Calculated properties

According to PBE+rVV10L, a 2D slab of ε-GaTe (3 layers) has a theoretical minimum direct energy gap of 0.974 eV. When GaTe (P63/mmc) is measured, the smallest direct gap is 1.45 eV (film, optical transmission).
According to DFT-LDA, Cl substituting for S (site 1 of 2) in Al4TeSeS2 in P3m1 (1 in 8) (remark: doubtful) has a total magnetic moment per cell of 0.117 μB and a largest on-site spin moment of 0.004 μB.
At the HSE06 hybrid DFT level, a sheet of Bi2Sb2Te5Se in Cm (1 layer) (remark: doubtful) shows an E$_{vac}$ − E$_{CBM}$ of 4.39 eV.
According to DFT (PBEsol), WNb(010) surface in Cmmm (9.0 Å film) has a DOS near E$_{F}$ (about ±0.2 eV) of 0.840 states/eV per atom.
At the PBE+D3(BJ) level, a neutral Te-on-Bi antisite (site 3 of 3) in BiTe in P$\bar{3}$m1 (36-atom cell, Bi-rich) (remark: doubtful) shows an E$_{f}$ of 0.47 eV.
At the r2SCAN meta-GGA level, an I-on-Cl substitution in K$_{2}$O$_{6}$BrCl in R3m (1 in 4) (remark: doubtful) shows a substitution energy E$_{sub}$ of -1.17 eV.
At the DFT (PBE) level, Bi$_{3}$As$_{5}$ in R3m shows a cell length a of 8.286 Å and a c-axis lattice parameter of 11.21 Å.
According to DFT (PBEsol), HfGeSi$_{2}$O$_{8}$ in P2$_{1}$ (remark: doubtful: the cell and its end members may not have kept one structure) has an alloy formation enthalpy from the P21 parent compounds HfSiO$_{4}$ and GeSiO$_{4}$ of 6.788 meV per atom.
According to DFT (PBEsol), LaSbO$_{4}$(010) surface in Pbcn (6.5 Å film) has a nearest-neighbor distance averaged over all atoms of 2.014 Å, a z$_{max}$ − z$_{min}$ of the slab's atomic positions of 4.452 Å and a smallest interatomic separation of 1.920 Å.
According to DFT (PBEsol), MoHfAs$_{4}$ in Cm has a cell length a of 9.327 Å, a unit-cell edge length b of 3.354 Å, a c-axis lattice parameter of 7.838 Å, a ρ of 8.893 g/cm³, a nearest-neighbor distance averaged over all atoms of 2.593 Å and an interaxial angle β in the conventional cell of 119.0 °.
At the DFT (PBEsol) level, SnHfSe$_{4}$ in Pc shows an atomic volume of 23.0 Å³/atom.
At the r2SCAN meta-GGA level, a P-on-O substitution (next to 3 Ni) in Zn$_{2}$Ni$_{3}$O$_{8}$ in P6$_{3}$mc (1 in 16) shows a cell length a of 5.767 Å, a c-axis lattice parameter of 9.607 Å and a change in cell volume per atom of 9.370 %.
At the SevenNet-l3i5 (machine-learned potential) level, AlInO$_{3}$ in Cm shows a formation energy from the elements of -2.13 eV/atom.
According to DFT (PBEsol), PbBa$_{2}$As$_{2}$(100) surface in Cmc2$_{1}$ (6.7 Å film) has a theoretical E$_{gap}$ of 0.43 eV.
According to r2SCAN meta-GGA, TaTlS$_{3}$(010) surface in Pnma (3.5 Å film) has a surface energy per unit area of 0.24 J m-2.
At the DFT (PBEsol) level, a 2D slab of Ta$_{4}$Se$_{5}$S$_{3}$ shows an E$_{vac}$ − E$_{F}$ of 5.60 eV.